Calculated properties

We ran HSE06 on NiPtO₄ (P-3m1, No. 164) (2 + 2 superlattice) and found that its calculated band-gap energy is 1.36 eV.
When CaMgPb2P4 (I-4) (1 + 1 superlattice) is calculated with r²SCAN, the average volume per atom is 28.7 A^3/atom.
We ran PBEsol on BiTaO₄ (bismuth tantalate) (I4₁/amd, No. 141) and found that its average volume per atom is 15.6 A^3/atom. Experimentally, BiTaO4 (Pnna) has a volume of 13.72 Å³/atom (diffraction).
We ran rev-vdW-DF2 on Sn2Zn2TeSSe2 (P3m1) (2 + 2 superlattice) and found that its electronic density of states near the Fermi level (within about 0.4 eV) is 0.112 states/eV per atom.
When Mn₆O (P-31m, No. 162) is calculated with GAM, the electronic density of states near the Fermi level (within about 0.4 eV) is 1.228 states/eV per atom.
When VPdIr4 (C2/m) is calculated with r²SCAN+SOC (remark: doubtful: it includes the strain energy of another functional's geometry), the E_form is -0.17 eV atom⁻¹.
When Zr₄MnFe₃ (P4/mmm, No. 123) is calculated with BLYP (remark: doubtful: the average over energy may be far from the value at the Fermi level itself, and can even change the other way), the electronic density of states near the Fermi level (within about 0.4 eV) is 0.693 states/eV per atom.
When Ta5VAu2 (P-4m2) is calculated with r²SCAN, the E_form is -0.07 eV atom⁻¹.
We ran MACE-MPA-0 (machine-learned potential) on ZrSn (Cmcm, No. 63) and found that its E_form is -0.46 eV atom⁻¹.
When FeCoNi₂ (Pmm2, No. 25) is calculated with SCAN, the calculated band-gap energy is 0.00 eV.
When Co₂CuAl₂ (I4mm, No. 107) is calculated with PET-OMat-S (machine-learned potential), the E_form is -0.36 eV atom⁻¹.
When HfTiIr (Imma) is calculated with PBEsol, the electronic density of states near the Fermi level (within about 0.4 eV) is 0.747 states/eV per atom.
We ran r²SCAN on Ti₄CO₂N (P4/mmm, No. 123) (1 + 1 superlattice) and found that its mass density is 5.305 g/cm^3, its average nearest-neighbor distance is 2.127 Å, its unit-cell edge length a is 3.019 Å, its c lattice constant is 8.567 Å, its average distance from C to its 6 nearest neighbors is 2.130 Å and its average distance from N to its 6 nearest neighbors is 2.145 Å.
When ZrVTe₄ (P-3m1, No. 164) (2 + 2 superlattice) is calculated with rev-vdW-DF2, the E_form is -0.58 eV atom⁻¹.
When GeO2 (I41/amd) is calculated with PBEsol, the calculated band-gap energy is 2.36 eV. Experiment gives GeO2 (rutile, P42/mnm) a band gap of 4.68 eV (10 K, optical absorption).
When Zr₃GaN (Cmcm, No. 63) is calculated with SevenNet-0 (machine-learned potential), the E_form is -1.04 eV atom⁻¹.
When SnO₂ (tin dioxide) (P4₂/nmc, No. 137) is calculated with PBEsol+SOC, the calculated band-gap energy is 1.14 eV. When SnO2 (rutile, P42/mnm) is measured, the band gap is 3.7 eV.
When MoCoRhGa (P4/nmm) (1 + 1 superlattice) is calculated with PBEsol, the electronic density of states near the Fermi level (within about 0.4 eV) is 0.801 states/eV per atom, the spin polarization P close to the Fermi level is 15.87 % and the largest single-site spin moment (m_max) is 0.784 μB.
When HfTaSi (Pnma, No. 62) is calculated with SG4, the E_form is -0.79 eV atom⁻¹.
When Ga₂AlInSe₂S₂ (P3m1, No. 156) (1 + 1 superlattice) is calculated with SevenNet-0+D3(BJ) (machine-learned potential), the average volume per atom is 24.0 A^3/atom.
We ran WC on MgZnS₂ (P3m1, No. 156) (1 + 1 superlattice) and found that its Debye temperature from elastic constants is 323.0 K.
When FePtMn₂Co₂Ni₂ (Amm2, No. 38) (1 + 1 superlattice) is calculated with r²SCAN, the calculated band-gap energy is 0.00 eV.
When MnFePt₂Ni₄ (P-4m2, No. 115) (1 + 1 superlattice) is calculated with OFR2 (remark: doubtful: it includes the strain energy of another functional's geometry), the E_form is -0.17 eV atom⁻¹.
When Ti₂HfTaC₂N₂ (C2/m, No. 12) (2 + 2 superlattice) is calculated with r²SCAN, the electronic density of states near the Fermi level (within about 0.4 eV) is 0.332 states/eV per atom.
When ZrTiPt₂Si₄ (Amm2, No. 38) (1 + 1 superlattice) is calculated with r²SCAN, the E_form is -0.78 eV atom⁻¹.
When BaSrCd₂Sb₄ (P4/nmm, No. 129) (2 + 2 superlattice) is calculated with HSE06, the calculated band-gap energy is 0.00 eV.
We ran OFR2 on Cs₂Cd₂PBi (P4mm, No. 99) and found that its calculated band-gap energy is 0.00 eV.
We ran PBEsol on InCl (indium(I) chloride) (Fm-3m, No. 225) and found that its directionally averaged hole effective mass (harmonic mean) is 0.273 m₀.
We ran HSE06 on La₄MgAgPb₂ (P4/nmm, No. 129) (2 + 2 superlattice) and found that its average volume per atom is 30.8 A^3/atom.
When ReWTe₄ (P-6m2, No. 187) (1 + 1 superlattice) is calculated with rev-vdW-DF2, the E_form is 0.09 eV atom⁻¹.
We ran TM on LaYNi₂Au (Amm2, No. 38) (1 + 1 superlattice) and found that its electronic density of states near the Fermi level (within about 0.4 eV) is 0.770 states/eV per atom.
When Rb₂TeSeS₄ (P1, No. 1) is calculated with r²SCAN, the average volume per atom is 31.8 A^3/atom.